NiRuSi4 (space group R-3m, No. 166), pressurized to 2 GPa by PET-OMat-S (machine-learned potential) -> volume per atom 14.2 Å3/atom
WMoSi4 (space group P2), +4.5% uniaxial strain along [100] by DFT-PBEsol -> volume per atom 13.7 Å3/atom
BiCs4F12Ta (space group P-3m1, No. 164), -1% [1-100] uniaxial strain by DFT-PBE -> volume per atom 23.6 Å3/atom
germanium carbide (space group Cm, No. 8) by PET-OMAD-S (machine-learned potential) -> volume per atom 12.3 Å3/atom
Bi2ClLuO4 (space group P4/mmm, No. 123) by PET-OMat-S+D3(BJ) (machine-learned potential) -> volume per atom 16.2 Å3/atom; vs expt.: volume 16.18 Å³/atom (diffraction)
Al2SeTe (space group R3m, No. 160) by PBE+D3 -> volume per atom 28.4 Å3/atom
Ru2TaW (space group Pmmm, No. 47) by DFT-PBE -> volume per atom 15.5 Å3/atom
mercury(II) telluride (space group F-43m, No. 216) by PET-MAD-S 1.6 (machine-learned potential) -> volume per atom 35.6 Å3/atom; vs expt.: volume 33.85 Å³/atom (diffraction)